DFT results

crystal  space group  case  functional  remark  result  experimental value
rutile GeO2  P42/mnm  (110) surface, 9.4 Å film  AM05  doubtful: it includes the strain energy of another functional's geometry  surface formation energy 1.0 J/m^2  -
tetragonal potassium zinc oxide (K2Zn6O7)  P4_2/mnm  (100) face, thickness t = 10.8 Å  DFT (r2SCAN)  -  ionization potential (IP) 5.2 eV  -
orthorhombic Cs2Nb2I3Br3  Amm2  Se_I center (5-fold site), 1/9 substitution  MACE-MPA-0+D3(BJ) (machine-learned potential)  -  substitution energy -0.3 eV  -
zinc-blende boron monophosphide  F-43m  (110) face, thickness t = 9.6 Å  hybrid DFT (HSE06)  -  calculated E_gap 1.3 eV  bulk BP (F-43m): band gap 2.1 eV (indirect)
trigonal B2CTe  P3m1  two-dimensional (2D) nanosheet, 2L  rev-vdW-DF2  doubtful  work function φ 3.3 eV  -
tetragonal intermetallic FeCu4Al5  P4/mmm  -  DFT (PBEsol)  -  density of states within about 0.4 eV of the Fermi energy 0.322 states/eV per atom  -
orthorhombic TaNbAsP  Imm2  (010) face, thickness t = 10.2 Å  DFT (LDA)  -  density of states within about 0.2 eV of the Fermi energy 0.568 states/eV per atom  -
rhombohedral Ge7Si  R3  -  DFT (PBE)  -  density of states within about 0.4 eV of the Fermi energy 0.186 states/eV per atom  -
1T-platinum ditelluride  -  (10-10) face, thickness t = 10.5 Å  PBE+D3(BJ)-ATM  -  calculated E_gap 0.0 eV  PtTe2 (layered 1T, P-3m1): band gap 0.5 eV (monolayer, scanning tunneling spectroscopy)
trigonal GeSi3  P3m1  Al_Si center (site 8 of 9), 1/36 substitution  HSEsol  -  calculated widest band gap in the vicinity of the Fermi level 0.937 eV; calculated E_gap (HOMO-LUMO) 0.000 eV  -
rhombohedral yttrium scandium aluminum oxide (YScAl2O6)  R3  -  DFT (PBEsol)  doubtful: it includes the strain energy of another functional's geometry  ΔHf -3.2 eV atom⁻¹  -
monoclinic Zr2SnGeSi2N8  Pm  -  PET-OMat-S (machine-learned potential)  doubtful: the cell and its end members may not have kept one structure  excess enthalpy over a mechanical mixture of Pm Sn3GeSi2N8 and Pm Zr3GeSi2N8 -4.609 meV per atom  -